Simulation summary

| formula | symmetry | system | functional | remark | result | experiment |
|---|---|---|---|---|---|---|
| 2H-molybdenum disulfide | - | - | HSE | - | theoretical largest energy gap near the Fermi level 1.344 eV; theoretical gap between the highest occupied and lowest unoccupied levels 1.344 eV | - |
| GeSiO4 | P-421m | neutral Si vacancy, 24-atom cell | RPBE | doubtful: the moment doesn't fit the electron count, so bands are partly filled on this k-mesh | theoretical largest energy gap near the Fermi level 2.864 eV; theoretical gap between the highest occupied and lowest unoccupied levels 0.000 eV | - |
| kyawthuite (BiSbO4) | C2/c | neutral Bi-on-Sb antisite, 36-atom cell | HSE06@PBE | - | theoretical largest energy gap near the Fermi level 3.522 eV; theoretical gap between the highest occupied and lowest unoccupied levels 3.522 eV | - |
| rhombohedral Na2NbO6Ta | R3 | - | GGA-PBEsol | - | theoretical largest energy gap near the Fermi level 4.298 eV; theoretical gap between the highest occupied and lowest unoccupied levels 4.298 eV | - |
| beta-K2CO3 | C2/c | - | HSEsol | - | theoretical largest energy gap near the Fermi level 5.687 eV; theoretical gap between the highest occupied and lowest unoccupied levels 5.687 eV | - |
| orthorhombic GeO8Si2Sn | Cmm2 | - | r²SCAN | - | theoretical largest energy gap near the Fermi level 2.820 eV; theoretical gap between the highest occupied and lowest unoccupied levels 2.820 eV | - |
| Sn3SiO8 | C2/m | - | PBE0@PBE | - | theoretical largest energy gap near the Fermi level 3.496 eV; theoretical gap between the highest occupied and lowest unoccupied levels 3.496 eV | - |
| rhombohedral C5Si4Sn | R3m | germanium incorporated on the silicon sublattice (Ge_{Si}) (site 2 of 4), 1 in 12 | HSE | doubtful | theoretical largest energy gap near the Fermi level 1.755 eV | - |
| rhombohedral CdMgSSe | R3m | bromine incorporated on the selenium sublattice (Br_{Se}), 14.3% Br | revTPSS | - | theoretical largest energy gap near the Fermi level 1.783 eV; theoretical gap between the highest occupied and lowest unoccupied levels 0.000 eV | - |
| orthorhombic Ba4KOSb3 | Fmmm | lanthanum incorporated on the barium sublattice (La_{Ba}), 1 in 16 | HSE | - | theoretical largest energy gap near the Fermi level 0.888 eV; theoretical gap between the highest occupied and lowest unoccupied levels 0.000 eV; total magnetic moment per cell 1 μB; largest local magnetic moment (spin contribution) 0.126 μB | - |
| rhombohedral GaInO3 | R32 | aluminum incorporated on the gallium sublattice (Al_{Ga}), 1 in 8 | GGA-PBEsol | - | theoretical largest energy gap near the Fermi level 1.699 eV; theoretical gap between the highest occupied and lowest unoccupied levels 1.699 eV | undoped GaInO3 (β-Ga2O3 type, C2/m): band gap = 3.3 eV (approximate) |
| eskolaite (chromia) | - | tin incorporated on the chromium sublattice (Sn_{Cr}), 1 in 16 | AM05+U | doubtful: the moment doesn't fit the electron count, so bands are partly filled on this k-mesh | theoretical largest energy gap near the Fermi level 2.482 eV; theoretical gap between the highest occupied and lowest unoccupied levels 0.000 eV | undoped Cr2O3 (R-3c): band gap = 3.4 eV |
| rhombohedral Al7As3P4 | R3m | neutral arsenic vacancy (V_{As}) (site 3 of 3), 42-atom cell | r²SCAN | - | theoretical largest energy gap near the Fermi level 0.724 eV; theoretical gap between the highest occupied and lowest unoccupied levels 0.000 eV | - |
| HfSiC2 | P3m1 | - | HSE | - | theoretical largest energy gap near the Fermi level 1.883 eV; theoretical gap between the highest occupied and lowest unoccupied levels 1.883 eV | - |
| monoclinic GeN8Si5 | Pm | neutral silicon vacancy (V_{Si}) (site 3 of 5), 28-atom cell | GGA-PBEsol | doubtful: the moment doesn't fit the electron count, so bands are partly filled on this k-mesh | theoretical largest energy gap near the Fermi level 3.040 eV; theoretical gap between the highest occupied and lowest unoccupied levels 0.000 eV | - |
| LaY3O6 | P3m1 | Ca substituting for Y (site 1 of 3), 1 in 12 | HSE | - | theoretical largest energy gap near the Fermi level 5.016 eV; theoretical gap between the highest occupied and lowest unoccupied levels 0.541 eV; total magnetic moment per cell 1 μB; largest local magnetic moment (spin contribution) 0.419 μB | - |
| trigonal CdS2Zn | P3m1 | - | LDA | - | theoretical largest energy gap near the Fermi level 1.110 eV; theoretical gap between the highest occupied and lowest unoccupied levels 1.110 eV | - |
| γ-silicon nitride | Fd-3m | - | mBJ | - | theoretical largest energy gap near the Fermi level 4.644 eV; theoretical gap between the highest occupied and lowest unoccupied levels 4.644 eV | band gap = 4.8 eV (c (cubic)) |
| hexagonal GaLuO3 | P63cm | titanium incorporated on the lutetium sublattice (Ti_{Lu}) (site 1 of 2), 1 in 6 | WC | - | theoretical largest energy gap near the Fermi level 2.777 eV; theoretical gap between the highest occupied and lowest unoccupied levels 0.000 eV | - |
| rhombohedral B3N2P | R32 | - | HSE03 | - | theoretical largest energy gap near the Fermi level 2.399 eV; theoretical gap between the highest occupied and lowest unoccupied levels 2.399 eV | - |
| MgCr2O4 | I41/amd | Zn substituting for Mg, 1 in 4 | PBEsol+U | - | theoretical largest energy gap near the Fermi level 2.397 eV; theoretical gap between the highest occupied and lowest unoccupied levels 2.397 eV | MgCr2O4 (Fd-3m): band gap = 3.47 eV (nanostructure, UV-vis absorbance) |
| monoclinic N2OSiTi | P21 | scandium incorporated on the titanium sublattice (Sc_{Ti}), 25% Sc | rSCAN | - | theoretical largest energy gap near the Fermi level 2.850 eV; theoretical gap between the highest occupied and lowest unoccupied levels 0.000 eV | - |
| trigonal AlAs2Ga2P | P3m1 | tin incorporated on the arsenic sublattice (Sn_{As}) (next to 4 Ga), 1 in 8 | r²SCAN | doubtful: the moment doesn't fit the electron count, so bands are partly filled on this k-mesh | theoretical largest energy gap near the Fermi level 0.407 eV; theoretical gap between the highest occupied and lowest unoccupied levels 0.000 eV | - |
| CuAu-ordered AlAs2In | - | - | GGA-PBEsol | - | theoretical largest energy gap near the Fermi level 0.657 eV; theoretical gap between the highest occupied and lowest unoccupied levels 0.657 eV | - |